First-principles data

Task: estimate the PBEsol result for the Ni-Ag-In compound Ni₄Ag₃In₃ [#10].
Answer: Debye temperature (elastic) 249.3 K

Q: What does rMS-RPBEl give for the barium lead telluride BaPb₂Te₃ [#164] (biaxial ε∥ = -0.5%, (0001) plane)?
A: The electron effective mass m* is 0.20 m_e.

Task: estimate the vdW-DF-cx result for W4MoGe3 [I4/mcm].
Answer: density of states within about 0.4 eV of the Fermi energy 0.600 states/eV per atom

Q: What does SevenNet-l3i5 (machine-learned potential) give for the iridium germanide Ir₈Ge [#139]?
A: The lowest ω_opt(Γ) (< 0 if imaginary) is 55.69 cm-1.

Task: estimate the PET-OMAD-S (machine-learned potential) result for the iron silicide FeSi [#221] (-0.5% [001] uniaxial strain).
Answer: volume per atom 10.2 Å³/atom

Q: What does PBEsol give for zincblende GaN [#216] (remark: without LO-TO splitting)?
A: The highest-frequency Γ mode without LO–TO splitting is 537 cm-1.
Experimentally, it has a highest zone-centre phonon of 552 cm⁻¹.

Q: What does r2SCAN+D3(BJ) give for Sb₂O₃ [#11] (at 6 gigapascals)?
A: The electron effective mass m* is 0.58 m_e.

Q: What does N12-SX give for the hafnium platinum sulfide Hf₃PtS₈ [#164]?
A: The calculated minimum vertical band gap is 2.333 eV and the hole effective mass (harmonic mean over directions) is 1.270 m_e.

Q: What does TPSS give for C10H24Cu2N4O8 [P-1] (at 4 GPa) (remark: not the ground state)?
A: The largest single-site spin moment (m_max) is 0.000 Bohr magnetons.

Task: estimate the GW (G0W0 from HSE06) result for HfSn4S8Se2 [P3m1].
Answer: calculated minimum vertical band gap 2.321 eV

Q: What does OFR2 give for FeCl2F6 [R-3] (remark: doubtful: the average over energy may be far from the value at the Fermi level itself, and can even change the other way)?
A: The density of states within about 0.2 eV of the Fermi energy is 0.578 states/eV per atom.

Q: What does PBEsol give for Ti₂Cr₂C₃N [#166]?
A: The incompressibility is 316 GPa.

Task: estimate the MACE-MPA-0 (machine-learned potential) result for LiMgAu₈Zn₂Ga₄ [#139].
Answer: volume per atom 16.9 Å³/atom

Task: estimate the r2SCAN result for the Ir-Co-Ni-Ga compound IrCo₄NiGa₂ [#166].
Answer: density of states within about 0.2 eV of the Fermi energy 0.501 states/eV per atom, DOS spin polarization near EF -31.74 % and largest single-site spin moment (m_max) 1.694 Bohr magnetons

Q: What does MS0 give for Sc₈AsP₃Se₄ [#166]?
A: The density of states within about 0.4 eV of the Fermi energy is 0.371 states/eV per atom.

Task: estimate the HSE06 result for the lanthanum rhodium hydride LaRhH₆ [#166].
Answer: E_form -0.58 eV per atom